[PET-OMAD-S+D3(BJ) (machine-learned potential)] delafossite AlCuO₂ (R-3m): V/N = 10 Å³ per atom; vs experimental value: volume 10.04 Å³/atom (diffraction)
[SevenNet-0 (machine-learned potential)] Sc3AlO6 (R3) (remark: without LO-TO splitting): highest phonon wavenumber at q = 0 (without LO–TO splitting) = 643 cm⁻¹
[DFT-LDA] tetragonal SnTiBa₂O₆ (P4/mmm): effective mass of electrons = 0.27 mₑ
[r2SCAN meta-GGA] tetragonal FeMn₂CSn (P4/mmm), at a pressure of 2 GPa: electronic density of states near the Fermi level (within about 0.2 eV) = 0.600 states/eV per atom, spin polarization near the Fermi level = -9.67 %, largest on-site spin moment = 3.446 μB
[DFT-LDA] hexagonal WTi₆Sc (P-6m2): V/N = 16 Å³ per atom
[HSE06@PBE] Bi₂Sb₂Te₃Se₃, two-dimensional (2D) nanosheet, biaxial in-plane strain ε = +0.8%: conduction band minimum below the vacuum level = 4.8 eV
[r2SCAN meta-GGA] GeI₂, two-dimensional (2D) nanosheet: lowest zone-centre optic mode frequency (negative when imaginary) = 59.59 cm⁻¹
[WC] trigonal Zn₃MgO₄ (P3m1): calculated energy gap = 1.1 eV; vs experimental value: Mg0.25Zn0.75O (alloy, wurtzite, P63mc): band gap 3.8 eV (film, 300 K, optical absorption)
[HSE06@PBE] KLaC2O6 (Cm), +3% biaxial strain in the (001) plane (remark: doubtful): calculated minimum vertical band gap = 7.927 eV
[PET-MAD-S 1.6 (machine-learned potential)] hexagonal MoP: stiffness matrix element C44 = 152.5 GPa
[DFT (PBE)] CuAlCr2Se6 (R3) (remark: doubtful: it includes the strain energy of another functional's geometry): ΔE_f = -0.4 eV per atom
[DFT (PBE)] PtNi3Ge2Si2 (P4mm): electronic density of states near the Fermi level (within about 0.2 eV) = 0.325 states/eV per atom
[DFT (PBE)] rhombohedral Zr₅Hf₂N₇ (R-3m): lattice constant a = 3.238 Å, lattice constant c = 55.51 Å, calculated density = 9.004 g/cm³, average nearest-neighbor distance = 2.279 Å, minimum first-shell coordination distance d_min of Zr = 2.291 Å, longest Zr–neighbour distance in the first coordination sphere = 2.321 Å
[MS2] hexagonal GaInSc₂O₆ (P-6m2) (remark: doubtful: it includes the strain energy of another functional's geometry): ΔE_f = -2.6 eV per atom
[PET-OMAD-S (machine-learned potential)] tetragonal B₇N₆P (I-4m2): G_VRH = 308.5 GPa, polycrystalline Young's modulus (Hill) = 699.6 GPa, stiffness matrix element C11 = 706.9 GPa, stiffness matrix element C12 = 31.62 GPa, stiffness matrix element C13 = 184.3 GPa, stiffness matrix element C33 = 659.5 GPa
[DFT (PBE)] monoclinic SnHf₃O₈ (P2/m), at a pressure of 3 GPa: lattice constant a = 4.831 Å, unit-cell parameter b = 3.215 Å, lattice constant c = 9.657 Å, calculated density = 8.659 g/cm³, average nearest-neighbor distance = 2.082 Å
[DFT (PBEsol)] low clinoenstatite MgSiO₃, under uniaxial strain of +3.6% in the [100] direction, other dimensions fixed: E_strain = 9.524 meV/atom, axial stress under uniaxial loading (tensile positive) = 7.917 GPa
[DFT (PBEsol)] cubic SiNi₃ (Pm-3m): calculated density = 8.179 g/cm³, average nearest-neighbor distance = 2.447 Å, lattice constant a = 3.461 Å, mean distance d_avg of the 12 nearest atoms from the Si site = 2.447 Å; vs experimental value: density 7.857 g/cm³ (X-ray), a = 3.504 Å (Cu3Au type)
[RPBE] cubic PtCo (Pm-3m) (remark: without LO-TO splitting): highest phonon wavenumber at q = 0 (without LO–TO splitting) = 189 cm⁻¹
[Tersoff (force field)] monoclinic Ge₂Si₃ (Cm), -2% (010) biaxial strain: V/N = 20 Å³ per atom
[rigid-ion Morse (force field)] orthorhombic SnZnMgO₄ (Imma), +0.8% (001) biaxial strain: E_strain = 0.360 meV/atom, mean biaxial stress (tension positive) = 0.591 GPa
[DFT (PBE)] orthorhombic NiFe₅ (Cmmm), -0.75% (001) biaxial strain: V/N = 12 Å³ per atom
[DFT (PBEsol)] perovskite TaKO₃: G_VRH = 128.9 GPa, polycrystalline Young's modulus (Hill) = 319.4 GPa, stiffness matrix element C11 = 455.6 GPa, stiffness matrix element C12 = 78.07 GPa, stiffness matrix element C44 = 99.46 GPa; vs experimental value: shear modulus 124 GPa, Young's modulus 316 GPa, C11 431 GPa (cubic, single crystal, 298 K), C12 103 GPa (cubic, single crystal, 298 K), C44 107.1 GPa
[r2SCAN+D4] SrAl4 (I4/mmm), +3% biaxial strain in the (110) plane, other dimensions held: electronic density of states near the Fermi level (within about 0.2 eV) = 0.254 states/eV per atom